Calculated properties

compound, symmetry, case, method, remark, result, experiment
ZnSnAsP, Cc, "(010) surface, 12.2 Å film", PBEsol, -, calculated band gap 0.46 eV, -
As2Sb2SeTe2S3, -, 2D sheet, PBEsol+D3(BJ), doubtful, ionization potential 5.14 eV, -
Zr4Al2CO, P-3m1, -, PBEsol, -, density of states within about 0.4 eV of the Fermi level 0.454 states/eV per atom, -
SnInAuPd3, No. 156, -, PBE, -, lattice constant a 4.620 Å; lattice constant c 5.720 Å, -
ilmenite-type zinc metatitanate, -, "(0001) slab, t_film = 18.4 Å", PBE+U, -, calculated smallest direct gap 3.478 eV, bulk ZnTiO3 (R-3): band gap 3.1 eV
wurtzite magnesium telluride, -, "(10-10) slab, t_film = 11.9 Å", PBE, -, ionization potential 5.84 eV, -
α-germanium(II) telluride, No. 160, "neutral antisite Ge on the Te sublattice (Ge_{Te}), biaxially strained by +1% in the (0001) plane, supercell of 32 atoms, tellurium-rich", MACE-MPA-0 (machine-learned potential), doubtful: it relaxed to a cell whose proportions differ from the given one's by over 8%, formation energy 1.46 eV, -
indium monobromide, No. 63, "substitutional Cd impurity at the In site (Cd_{In}), 1 out of 12", MACE-MPA-0 (machine-learned potential), -, substitution energy 0.67 eV, -
TiZrBa2O6, No. 123, -, LDA, -, lattice constant a 5.710 Å; lattice constant c 4.073 Å; density 6.373 g/cm³; mean distance to the nearest neighbour 2.159 Å; mean distance from Ba to its 12 nearest neighbours 2.864 Å, -
ordered Ge0.8Si0.2, No. 12, -, PBE, -, calculated band gap 0.27 eV, "Ge0.8Si0.2 (diamond, random alloy, Fd-3m): band gap 0.85 eV (300 K)"
ZnSnMg2O4, No. 123, -, PBE, -, density of states within about 0.4 eV of the Fermi level 0.115 states/eV per atom, -
SnFe3, No. 194, -, PBEsol, -, density of states within about 0.4 eV of the Fermi level 0.768 states/eV per atom; spin polarisation near the Fermi level -25.50 %; largest spin moment on one atom 2.211 μB, "ordered moment 2.27 μB (D0_19, for Fe, 77 K)"
ordered Ge0.2Si0.8C, No. 160, -, PBE, -, calculated widest gap near the Fermi level 1.564 eV; calculated gap between filled and empty levels 1.564 eV, -
Ga4In4Sb7As, No. 6, -, PET-MAD-S 1.6 (machine-learned potential), -, shear modulus (Hill average) 24.39 GPa; Young's modulus (Hill average) 62.17 GPa; highest zone-centre vibration of the computed cell 218.9 cm⁻¹; energy of mixing from InGaSb2 and InGaAs2 in the R3m structure 19.81 meV/atom; Poisson's ratio (Hill average) 0.275; Vickers hardness (empirical estimate) 3.682 GPa, -
layered α-lithium metaaluminate, -, -, PBE, -, calculated widest gap near the Fermi level 6.824 eV; calculated gap between filled and empty levels 6.824 eV, -
HgCdSTe, No. 160, "(11-20) slab, t_film = 4.4 Å", PBE+D3, -, surface energy 0.31 J/m2, -
VTiSi4, No. 22, -, MACE-MPA-0 (machine-learned potential), -, formation energy -0.50 eV/atom, -
ZnCo4FeO8, No. 160, -, PBE+U, -, magnetic moment 1.34 μB/atom, -
InB2N3, No. 167, "2D sheet, 3-layer-thick film", LDA, -, electron affinity 3.82 eV, -
hafnium(III) nitride, No. 194, "(10-10) slab, t_film = 8.2 Å", PBE, -, surface energy 2.01 J/m2, -
CrB-type calcium monosilicide, No. 63, "(100) slab, t_film = 4.5 Å", r2SCAN, doubtful: it includes the strain energy of another functional's geometry, surface energy 1.10 J/m2, -
ordered W0.8Mo0.2C, No. 8, -, r2SCAN, -, lattice constant a 7.596 Å; lattice constant b 2.916 Å; lattice constant c 9.895 Å, -
BiSc2N3, Immm, -, PBE, -, formation energy -0.88 eV/atom, -
layered lithium cobaltate, No. 166, "(11-20) slab, t_film = 7.1 Å", PBE, -, mean distance to the nearest neighbour 1.917 Å; distance between the film's outermost nuclei 5.548 Å; shortest distance between two atoms 1.864 Å, -
HfZrS2Se2, Cm, "sheet, 2 layers", LDA, -, calculated smallest direct gap 0.403 eV, -
AlInO3, No. 194, "(10-10) slab, t_film = 8.5 Å", PBE+D3, doubtful: it includes the strain energy of another functional's geometry, surface energy 1.25 J/m2, -
Sn5S9Se, Cm, "sheet, 2 layers", LDA, doubtful, ionization potential 6.48 eV, -
ordered Ga1.5Al0.5O3, No. 8, "substitutional Zn impurity at the Ga site (Zn_{Ga}) (site 2 of 3), 11.1% Zn doping", PBEsol, -, calculated widest gap near the Fermi level 2.680 eV; calculated gap between filled and empty levels 0.000 eV, "Ga1.5Al0.5O3 (alloy, monoclinic beta, C2/m): band gap 5.15 eV (film, XPS energy loss onset)"
AlAg3, No. 139, -, PET-OMAD-S (machine-learned potential), -, volume 16.2 Å³/atom, -
Ge3Si3N8, C2, "neutral O interstitial, 28-atom cell", LDA, -, calculated widest gap near the Fermi level 2.901 eV; calculated gap between filled and empty levels 2.901 eV, -
SnGeSb2Te5, Cm, "(010) surface, 6.2 Å film", r2SCAN, -, ionization potential 4.62 eV, -
Pt2Pd2GeSi, Pmmm, -, PBEsol, -, density of states within about 0.4 eV of the Fermi level 0.317 states/eV per atom, -